[BEEF-vdW] lanthanum oxide in R3̄: average volume per atom = 19 Å³/atom; vs expt.: La2O3 (Ia-3): volume = 18.62 Å³/atom (diffraction)
[GGA-PBEsol] InGa₃As₃N in Pm, +1.2% uniaxial strain along [001]: average volume per atom = 21 Å³/atom
[vdW-DF-cx] TlSiTe₃ in P3̄1m: DOS within ~0.2 eV of EF = 0.449 states/eV per atom, shear modulus (VRH average) = 13.04 GPa, Hill Young's modulus EH = 34.85 GPa, C11 = 57.54 GPa, C12 = 27.27 GPa, C13 = 24.90 GPa
[r2SCAN+D3(BJ)-ATM+SOC] Cu2SnCl6 in R3, +1.5% biaxial strain in the (0001) plane: calculated energy band gap = 0.9 eV
[GGA-PBEsol] Ti₆ZnSb₂ in P6̄2m: frequency of the lowest Γ-point optical mode (negative values denote imaginary frequencies) = 107.2 cm-1, phonon contribution to the basal-plane electrical resistivity at room temperature = 124.9 μΩ-cm, c-axis electron-phonon resistivity at room temperature = 21.40 μΩ-cm, electron-phonon coupling strength λ = 0.187, electron mean free path (EMFP) at room temperature = 5.085 nm
[GGA-PBEsol] Ba₂ScBiO₆ in R3̄, +2% biaxial strain in the (0001) plane: cell parameter a = 6.023 angstrom, c lattice constant = 14.24 angstrom, theoretical density = 6.958 g/cm³, mean NN distance = 2.254 angstrom, shortest Bi nearest-neighbour distance = 2.117 angstrom, maximum first-shell Bi–neighbour separation r_max = 2.117 angstrom
[r²SCAN] KLaIn₂I₆ in R3: hole conductivity effective mass (directional harmonic mean) = 0.891 mₑ
[SevenNet-0 (machine-learned potential)] BaHfAs2 in R-3m: frequency of the lowest Γ-point optical mode (negative values denote imaginary frequencies) = 61.09 cm-1